Simulation summary

With r2SCAN+rVV10, we obtain for the (100) surface of TaCo4Al3 in I4/mmm (8.2 Å film) (remark: doubtful: it includes the strain energy of another functional's geometry) a surface formation energy of 2.7 J m⁻². With PET-OMat-S (machine-learned potential), we obtain for CoAgCu4 in P4mm, no. 99 an incompressibility of 136 GPa. With r2SCAN+D3(BJ), we obtain for Hf2SnSe4Te2 in P3m1, no. 156 a N(E) within ~0.4 eV of EF of 0.166 states/eV per atom. With HSE06, we obtain for a substitutional scandium impurity at the platinum site in orthorhombic platinum silicide in Pnma, no. 62 (1 in 16) a N(E) within ~0.4 eV of EF of 0.214 states/eV per atom. Calculations on a Ti4Fe2As3(010) slab in Amm2, no. 38 (11.1 Å film) with PBEsol yield a surface formation energy of 2.3 J m⁻². With r²SCAN, we obtain for Ni2CuAl in I-4m2, no. 119 an enthalpy of formation of -0.3 eV atom⁻¹. As measured, Ni2CuAl (alloy, Pm-3m) has a formation enthalpy of -155.6 kJ/mol (high-temperature direct reaction calorimetry). With r²SCAN, we obtain for Ca2Pd3AgSb4 in C222, no. 21 a N(E) within ~0.4 eV of EF of 0.373 states/eV per atom. Calculations on La5YIn6 in C2/m, no. 12 with PBEsol (remark: doubtful: it relaxed to a cell whose proportions differ from the given one's by over 8%) yield a N(E) within ~0.4 eV of EF of 0.728 states/eV per atom. Calculations on FeCoPt in I4mm, no. 107 with HSE12s yield a calculated bandgap of 0.0 eV. With r²SCAN, we obtain for Hf3Rh2CuGaAl2 in Cm a length of lattice vector a of 7.199 Å, a length of lattice vector b of 12.41 Å and a lattice constant c of 3.319 Å. Calculations on a substitutional selenium impurity at the tin site in stannite-type Cu2HgSnS4 (1 in 5) with PET-OMat-S (machine-learned potential) yield a ΔE_sub of 2.4 eV. Calculations on Sn2PtSe6 in P-31m, no. 162 with r2SCAN+rVV10 yield an enthalpy of formation of -0.5 eV atom⁻¹. Calculations on Sr3RuC4 in C2/m with PET-OMat-S (machine-learned potential) yield a V/N of 19 A^3/atom. Calculations on a ZnAl3(010) slab in C2/m, no. 12 (7.0 Å film) with LDA (remark: doubtful: it includes the strain energy of another functional's geometry) yield a surface formation energy of 1.1 J m⁻². Calculations on Nb4Ag3 in P6/mmm, no. 191 with r2SCAN+rVV10 yield a N(E) within ~0.4 eV of EF of 0.901 states/eV per atom. Calculations on Ru4Ir4Co in I4/mmm with PET-OMat-S (machine-learned potential) yield a C44 of 245.0 GPa, a Poisson's ratio νH in the Hill approximation of 0.227, a polycrystalline P-wave velocity of 5.836 km s⁻¹, a polycrystalline transverse sound velocity of 3.469 km s⁻¹ and an elastic Debye temperature θD of 477.0 K.